Computed values

1. Ga2AlPBi2 (space group I-4m2): PET-MAD-S 1.6 (machine-learned potential) V/N 27.8 Å³ per atom
2. TlAlPAs (space group Cc): rVV10 V/N 26.1 Å³ per atom
3. ZrPtNi4 (space group F-43m), pressure: 7.5 GPa: DFT-HSE06 V/N 12.2 Å³ per atom
4. CsAgO2 (space group Pmmm): DFT-PBEsol V/N 19.0 Å³ per atom
5. KCu4P3 (space group R-3m): DFT-PBEsol V/N 16.9 Å³ per atom
6. KLu2NbO6 (space group R3): DFT-HSE06 V/N 14.1 Å³ per atom
7. Pt2Si (space group I4/mmm): AM05 V/N 15.2 Å³ per atom [experimental value: volume = 15.49 Å³/atom (diffraction)]
8. In5Ga2P3Bi4 (space group R3m): DFT-HSE06 V/N 31.0 Å³ per atom
9. Ta3Ru (space group P4/mmm): r2SCAN+SOC V/N 16.8 Å³ per atom
10. Cs2SeI4 (space group I4/mmm), +1.2% biaxial strain in the (001) plane: DFT-r2SCAN V/N 53.6 Å³ per atom
11. Pt3Ag2 (space group C2/m): DFT (LDA) V/N 15.2 Å³ per atom
12. MgCN2 (space group R-3m), at 12 GPa: DFT-PBEsol V/N 9.8 Å³ per atom
13. GaSbO4 (space group P2/c): DFT-HSE06 V/N 10.5 Å³ per atom
14. Zn4S2SeTe (space group Pm): PBEsol+D3(BJ) V/N 21.3 Å³ per atom
15. W4Rh (space group I4/m): DFT-r2SCAN V/N 15.6 Å³ per atom
16. CuAlBr4 (space group I-4): DFT (LDA) V/N 26.5 Å³ per atom [experimental value: CuAlBr4 (P-42c): volume = 29.04 Å³/atom (293 K, diffraction)]
17. ordered W0.75Mo0.25Te2 (space group P-6m2): r2SCAN+rVV10 V/N 25.7 Å³ per atom
18. hexagonal Na3Sb, pressure: 4 GPa: DFT-HSE06 V/N 25.2 Å³ per atom [experimental value: Na3Sb (P63/mmc) at ambient pressure: volume = 29.48 Å³/atom (diffraction)]
19. rock-salt ZrN (space group Fm-3m): rSCAN V/N 12.0 Å³ per atom [experimental value: volume = 11.99 Å³/atom (diffraction)]
20. Mg3BiI3 (space group Pm): HSE12s V/N 41.3 Å³ per atom
21. NbCu (space group P4/mmm): DFT-r2SCAN V/N 14.8 Å³ per atom
22. NbW2AlN4 (space group P3m1): DFT-PBEsol V/N 11.6 Å³ per atom
23. TiMoGe2Si2 (space group Amm2): rev-vdW-DF2 V/N 15.0 Å³ per atom
24. Zr2Pt2S2Te3Se3 (space group Cm): rVV10 V/N 24.9 Å³ per atom